Computed values

Co3RuSi4 (space group R3), +2% biaxial strain parallel to (0001)
functional: PBEsol
net magnetic moment: 0.1 μB/atom

Cu15Fe8Zr6 (space group Fm-3m)
functional: PBE
formation energy: 0.0 eV/atom

CuInO (space group Pma2)
functional: SevenNet-0 (machine-learned potential)
formation energy: -0.5 eV/atom

NiSb (space group P63/mmc), started as wurtzite
functional: r2SCAN
volume: 21 Å³/atom

TiNbSi2 (space group Immm)
functional: PET-MAD-S 1.6 (machine-learned potential)
remark: without LO-TO splitting
highest zone-center phonon frequency: 375 cm-1

Ta2WTiO8 (space group Pm)
functional: revTPSS
density of states within about 0.4 eV of the Fermi level: 0.455 states/eV per atom

rocksalt GaP (space group Fm-3m)
functional: r2SCAN
remark: without LO-TO splitting
highest zone-center phonon frequency: 115 cm-1
experiment: GaP (zinc blende, F-43m): highest zone-centre phonon 367 cm⁻¹ (Raman spectroscopy)

SnHfSe4, 2D form, at the lattice parameters of TiSnSe4
functional: PBEsol
work function: 5.6 eV

Ga2Ag2Se3Te (space group P3m1)
functional: RPBE+D3
density of states within about 0.2 eV of the Fermi level: 0.349 states/eV per atom

hexagonal CrSi2, uniaxial [0001] strain of +2.4%
functional: optB88-vdW
calculated smallest direct gap: 0.681 eV
experiment: unstrained CrSi2 (P6222): smallest direct gap 0.67 eV (optical absorption)

Ti2Hf3Te10 (space group P-3m1)
functional: PBE+D3(BJ)
calculated band gap: 0.0 eV

TiHfSr2O6 (space group Amm2)
functional: MACE-MPA-0 (machine-learned potential)
bulk modulus: 134 GPa

SnPb3Se4 (space group Pm-3m)
functional: r2SCAN
formation energy: -0.6 eV/atom

ScSbSeSTe, sheet, +2% biaxial strain in its plane
functional: GLLB-SC
mean electron effective mass: 0.38 m_e

MgGePAs (space group R3m)
functional: PBE
density of states within about 0.2 eV of the Fermi level: 0.342 states/eV per atom

Al2Y3InN6 (space group P3m1)
functional: PBE
mean electron effective mass: 0.26 m_e